compound & symmetry & case & theory & remark & result & observed \\
\hline
Ru$_{3}$HgC & Pm-3m & - & DFT (LDA) & - & density of states within about 0.2 eV of the Fermi level 1.237 states/eV per atom; largest spin moment on one atom 0.000 μB & - \\
Cd$_{3}$Hg$_{3}$S$_{4}$Se$_{2}$ & P3m1 & - & Stillinger-Weber (force field) & - & elastic constant C44 26.18 GPa & - \\
CuPt-ordered Ga$_{2}$PAs & - & - & rSCAN & - & energy of formation -0.48 eV per atom & - \\
CoFe & Fd-3m & - & DFT-PBEsol & doubtful: it includes the strain energy of another functional's geometry & energy of formation 0.10 eV per atom & - \\
ScBi$_{2}$FeO$_{6}$ & R3 & +3% equibiaxial strain in (0001) & DFT-PBE & - & volume 14.2 Å³ per atom & - \\
fcc Ti & - & - & DFT-PBEsol & - & volume 16.7 Å³ per atom & Ti (P63/mmc): volume = 17.66 Å³/atom (diffraction) \\
TiTa$_{2}$V$_{5}$C$_{4}$ & P3m1 & - & PBE+SOC & - & density of states within about 0.4 eV of the Fermi level 0.632 states/eV per atom & - \\
4H-ZnS & - & - & PBE+D3(BJ) & - & volume 19.8 Å³ per atom & volume = 19.81 Å³/atom (4-layer polytype, diffraction) \\
AuCdSn2 & P-3m1 & - & DFT-PBEsol & - & bulk modulus 63 GPa & - \\
KRbPb$_{2}$O$_{3}$ & R-3m & - & MACE-MPA-0 (machine-learned potential) & - & shear modulus (Hill average) 12.01 GPa; Young's modulus (Hill average) 29.07 GPa; elastic constant C11 52.75 GPa; elastic constant C12 15.80 GPa; elastic constant C13 -0.23 GPa; elastic constant C33 27.68 GPa & - \\
Ag$_{2}$SiO$_{3}$ & Cmcm & - & r²SCAN+rVV10 & doubtful: it relaxed to a cell whose proportions differ from the given one's by over 8%; without LO-TO splitting & top optical phonon 1086 cm⁻¹ & - \\
cubic ZrOS & - & uniaxial [111] strain of +1.5% & PET-MAD-S 1.6 (machine-learned potential) & - & energy relative to the unstrained cell 1.616 meV/atom; uniaxial stress, positive in tension 2.224 GPa & - \\